DFT results

Calculations on triclinic ordered Sb2Se0.5Te2.5 (space group P1, triclinic) (under biaxial strain of +1% in the (010) plane, other dimensions fixed) with r²SCAN+D3(BJ) yield a calculated direct band gap of 0.318 eV. Calculations on ZrGeO4 (space group P-4m2) (at 12 GPa) with HSE06@PBE yield a calculated direct band gap of 2.823 eV. Calculations on Ba2ZrTiO6 (space group P4mm) (-3% biaxial strain in the (110) plane) with HSEsol yield a calculated direct band gap of 4.082 eV. Calculations on rhombohedral cesium lead chloride (CsPbCl3) (space group R3m, rhombohedral) (biaxial ε_∥ = -1%, (0001) plane) with GW (G0W0 from PBE) yield a calculated direct band gap of 3.244 eV. Calculations on Zn5S3SeTe (space group R3m) (-3.6% biaxial strain in the (0001) plane, other dimensions held) with DFT (LDA) yield a calculated direct band gap of 0.166 eV. Calculations on cubic barium hydride (BaH2) (space group Fm-3m, cubic) with DFT-r2SCAN yield a calculated direct band gap of 2.375 eV. With PBE0@PBE, we obtain for trigonal SnCd5S2Se4 (space group P3m1, trigonal) a calculated direct band gap of 2.210 eV. Calculations on cubic zirconia (under an applied pressure of 3 GPa) with HSE06@PBE yield a calculated direct band gap of 5.638 eV. In the lab, ZrO2 (monoclinic, P21/c) at ambient pressure shows a smallest direct gap of 5.3 eV (electron energy loss spectroscopy).